Computed values

With MN12-SX, we obtain for Ba5As2OTe (P4/mmm, no. 123) a computed band gap of 0.97 eV.
Calculations on MnS2 (manganese disulphide) (P63mc, no. 186) (biaxial ε∥ = -3.6%, (0001) plane) with HSE06 hybrid DFT yield a computed band gap of 0.00 eV. When unstrained MnS2 (Pa-3) is measured, the band gap is 2.0 eV (approximate value quoted from Zhou et al.).